First-principles data

[PET-OMat-S (machine-learned potential)] rhombohedral YGaH6 (No. 166): volume = 8.4 Å³/atom
[LAK] B2 CoGa (Pm-3m): volume = 12.0 Å³/atom; vs experimental value: volume 11.92 Å³/atom (diffraction)
[HISS] tetragonal TaPd3Si2 (No. 123): volume = 14.5 Å³/atom
[r2SCAN+D3(BJ)] orthorhombic SrS3 (No. 41): volume = 24.5 Å³/atom